CsIF (space group #139) / PET-MAD-S 1.6 (machine-learned potential) / mean atomic volume: 34.4 Å³ per atom
Cd3MgSe2Te2 (space group P3m1) / r2SCAN / mean atomic volume: 31.6 Å³ per atom
SrScIn (space group #129) / PET-MAD-S 1.6 (machine-learned potential) / mean atomic volume: 32.3 Å³ per atom
CdGa2SiN4 (space group I-42m), at 10 GPa / LDA / mean atomic volume: 10.8 Å³ per atom
trigonal barium silicide / LDA / mean atomic volume: 23.9 Å³ per atom [observed: volume = 25.20 Å³/atom (diffraction)]
ilmenite-type CuVO3 (space group #148) / PBEsol / mean atomic volume: 9.7 Å³ per atom
SrAuSb (space group #187) / r2SCAN / mean atomic volume: 28.3 Å³ per atom [observed: SrAuSb (P63/mmc): volume = 27.40 Å³/atom (diffraction)]
ScTaAg (space group #129) / r2SCAN / mean atomic volume: 19.3 Å³ per atom
Hg4Se3S (space group #38) / PBEsol / mean atomic volume: 29.4 Å³ per atom
TiNiGa (space group #189), -0.5% (10-10) biaxial strain / r2SCAN+SOC / mean atomic volume: 13.5 Å³ per atom [observed: unstrained TiNiGa (P-62m): volume = 14.08 Å³/atom (diffraction)]
Bi3SbS3Te3 (space group #6) / r2SCAN+D3(BJ) / mean atomic volume: 30.0 Å³ per atom
WMoO6 (space group #160), uniaxially strained by +2% along [0001] / ωB97X / mean atomic volume: 14.3 Å³ per atom
Mg3Au2In (space group #123) / MACE-MPA-0 (machine-learned potential) / mean atomic volume: 19.7 Å³ per atom
Ti2PtAl3 (space group Cmmm) / EAM (force field) (remark: doubtful: it relaxed to a cell whose proportions differ from the given one's by over 8%) / mean atomic volume: 16.5 Å³ per atom
Lu2BiAsO8 (space group #5), -1.2% (001) biaxial strain / r2SCAN+rVV10 / mean atomic volume: 11.8 Å³ per atom
In4AlP5 (space group #119) / revTPSS / mean atomic volume: 24.7 Å³ per atom
ZrRhSb (space group F-43m) / PBEsol / mean atomic volume: 20.4 Å³ per atom
Cs4Ba3SrBi4 (space group #121) / PET-OMAD-S (machine-learned potential) / mean atomic volume: 52.2 Å³ per atom
GaAlSeS (space group #156), -1% (0001) biaxial strain / r2SCAN+rVV10 / mean atomic volume: 22.9 Å³ per atom
Pt4Pd6LiCu (space group I4/mmm) / r2SCAN+rVV10 / mean atomic volume: 14.2 Å³ per atom
carborundum (space group #65) / BEEF-vdW / mean atomic volume: 14.7 Å³ per atom [observed: SiC (R3m): volume = 10.35 Å³/atom (diffraction)]
InAl4N5 (space group #166) / LDA / mean atomic volume: 8.9 Å³ per atom
GaAsS4 (space group #82), 3 GPa / vdW-DF3-opt2 / mean atomic volume: 20.9 Å³ per atom
LuIn3C6N12 (space group #146) / PBEsol / mean atomic volume: 14.4 Å³ per atom